DFT results

| Formula | Symmetry | System | Functional | Remark | Electron affinity [eV] | measured |
|---|---|---|---|---|---|---|
| CsLiCdO2 | P-1 | (010) facet, film 5.6 angstroms in thickness | PBEsol | - | 2.3 | - |
| HfZrTi2Se8 | - | atomically thin sheet | HSEsol | - | 5.3 | - |
| Cs2TiClBr5 | I4mm | (100) surface, 7.5 Å film | HISS+SOC | - | 4.1 | - |
| CdGa2HfO6 | P-3m1 | (11-20) surface, 6.8 Å film | r2SCAN+D3(BJ)-ATM | - | 3.6 | - |
| Th2S2SeH2 | - | Te substituting for Se in a sheet, 1 in 4 | PBEsol | - | 4.5 | - |
| ordered Mg0.2Zn0.8O | Immm | (010) facet, film 8.5 angstroms in thickness | r2SCAN+D3(BJ) | - | 3.3 | Mg0.2Zn0.8O (P63mc): electron affinity 3.7 eV (film, UPS and UV-vis Tauc gap) |
| InGa4NAs4 | Cm | (010) surface, 5.9 Å film | PBEsol | - | 4.6 | - |
| KCdSbCl6 | P312 | (11-20) surface, 6.8 Å film | N12-SX | - | 3.0 | - |
| CoO8Cl2 | - | S substituting for Cl in a sheet, 1 in 6 | HSE06 | doubtful | 8.3 | - |
| CsRbCaCl4 | I4mm | (100) facet, film 10.6 angstroms in thickness | GAM | - | 1.4 | - |
| SrAuAs | P6_3/mmc | (11-20) facet, film 4.5 angstroms in thickness | r2SCAN | - | 2.9 | - |
| Al2Si2O7 | - | (010) surface slab, thickness ≈ 12 Å, indices referred to the ordered cell, Sc substituted for the outermost Al | HSEsol | - | 1.2 | - |
| SrVO3 | P2_1/m | (010) facet, film 4.0 angstroms in thickness | LDA | - | 2.1 | - |
| CoAsTe | P2_13 | (001) facet, film 5.9 angstroms in thickness | LDA | - | 4.6 | - |
| FrCdI3 | C2/m | (001) surface, 6.1 Å film | r2SCAN+D3(BJ)-ATM | - | 2.4 | - |
| LaYO3 | P6/mmm | (10-11) facet, film 12.1 angstroms in thickness | r2SCAN | - | 1.5 | - |
| CaMg5P4 | P-3m1 | (11-20) facet, film 4.2 angstroms in thickness | PBEsol | - | 3.2 | - |
| KPbF2Br | Cmcm | (110) surface, 10.8 Å film | r2SCAN | - | 1.1 | - |
| In3AlO6 | P-6m2 | (11-20) surface, 6.8 Å film | LDA | - | 5.3 | - |
| SrCa2Te3 | Immm | (001) facet, film 6.8 angstroms in thickness | PBEsol | - | 3.2 | - |
| ScTl5S4 | C2/m | atomically thin sheet, layer count 2 | HSE06 | - | 3.6 | - |
| CuV2F12 | P-1 | atomically thin sheet, layer count 2 | r2SCAN+D3(BJ) | - | 7.1 | - |
| In2Ga2AlSb5 | I-4m2 | (100) facet, film 8.9 angstroms in thickness | HSE12s | - | 3.8 | - |
| AgIn2AsSe2 | I-4m2 | (100) surface, 4.3 Å film | PBEsol | - | 4.3 | - |